Simulation summary

Calculations on Y3PbC [Pm-3m] (+0.8% biaxial strain in the (110) plane) with HSE06 yield a theoretical band gap of 0.00 eV.
Calculations on Li7Mn5O12 [P2/m] (-1% biaxial strain in the (100) plane) with HSE06 yield a density of electronic states g(E) within roughly 0.4 eV on either side of the Fermi level of 0.075 states/eV per atom, a DOS spin polarization near EF of -100 % and a highest spin moment of any atom of 2.261 Bohr magnetons.
With r2SCAN, we obtain for V2MoZrN4 [P-6m2] a formation energy from the elements of -1.03 eV/atom.
With PET-OMat-S (machine-learned potential), we obtain for MnIrCoPb [F-43m] a longitudinal wave speed cL in a polycrystal of 3.892 km s⁻¹, a polycrystalline transverse sound velocity of 1.863 km s⁻¹ and a Debye temperature from elastic constants of 249.1 K.
With GAM, we obtain for TiCu2Ga [Fm-3m] a bulk modulus K of 122 GPa.
With MACE-MPA-0 (machine-learned potential), we obtain for Co2N (dicobalt nitride) [P-31m] a V/N of 9.0 Å³ per atom. Experimentally, Co2N (Pnnm) has a volume of 9.52 Å³/atom (diffraction).
With optB88-vdW, we obtain for Li2O [Pnma] (at 16 GPa) a theoretical direct band gap of 7.486 eV.
Calculations on Zn3N2 [P-3m1] with r2SCAN yield a calculated density of 6.798 g/cc, a mean distance to the closest neighbouring atom of 2.085 Å, a unit cell dimension a of 3.340 Å, a lattice parameter c of 5.667 Å and an average first-shell bond length around the Zn site of 2.184 Å. In the lab, Zn3N2 (Ia-3) shows a density of 6.2 g/cm³ (powder).
With GW (G0W0@PBE), we obtain for Mg2Si [Fm-3m] (+0.8% uniaxial strain along [111]) a theoretical direct band gap of 2.320 eV. In experiments on unstrained Mg2Si (antifluorite, Fm-3m), the smallest direct gap is 2.27 eV (E0 transition at k = 0, tentative assignment, electroreflectance).
With MACE-MPA-0+D3(BJ) (machine-learned potential), we obtain for HfZr2S3Se3 [R3] a formation energy from the elements of -1.51 eV/atom.
With HSE06+D3(BJ), we obtain for C14H12N2S4 [P-1] (at 8 GPa) a theoretical direct band gap of 1.256 eV.
With r²SCAN+D3(BJ), we obtain for delta-gallium(II) selenide [P63mc] (-2.4% uniaxial strain along [1-100]) a strain energy per atom of 4.465 meV/atom and a uniaxial normal stress (compression negative) of -2.407 GPa.
With MACE-MPA-0 (machine-learned potential), we obtain for WRu2Ga [P4/mmm] a V/N of 14.4 Å³ per atom.
With HSE06, we obtain for Mg2CdZnO4 [Cmmm] a theoretical direct band gap of 2.599 eV.
With HSE06, we obtain for Mo2O2ICl7 [P1] (at 1 GPa) a theoretical direct band gap of 1.207 eV and a directional harmonic mean hole mass ⟨1/mh*⟩⁻¹ of 2.366 m_0.
With rev-vdW-DF2, we obtain for MnN2Se2 [C2/m] (spins up-up-down) a total magnetic moment per atom of 0.19 μB per atom.
Calculations on Sr2RhCoSi2 [P-4m2] (+3.6% biaxial strain in the (001) plane) with revTPSS yield a density of electronic states g(E) within roughly 0.2 eV on either side of the Fermi level of 0.697 states/eV per atom.
Calculations on SrIr2O6 [P-31m] with HSE06 yield a total magnetic moment per atom of 0.44 μB per atom.
With optB88-vdW, we obtain for TiGa7 [Fm-3m] (on the lattice of TiAl7) a density of electronic states g(E) within roughly 0.2 eV on either side of the Fermi level of 0.541 states/eV per atom.
Calculations on KFe2S2 [I4/mmm] with MS-PBEl yield a density of electronic states g(E) within roughly 0.2 eV on either side of the Fermi level of 0.363 states/eV per atom.
Calculations on MnFe4Pt3Pd4 [Pmmm] (+3% shear strain between [100] and [010]) with r2SCAN (remark: not the ground state) yield a total magnetic moment per atom of 1.61 μB per atom.
With HSE06, we obtain for Pb8S5Se3 [C2/m] (C2/m order with 38% unlike pairs) a theoretical band gap of 0.84 eV.
With PBEsol, we obtain for TiSi2O6 [C2] a V/N of 14.8 Å³ per atom.
With PET-OMat-S (machine-learned potential), we obtain for TiZr2C2 [Immm] a V/N of 14.4 Å³ per atom.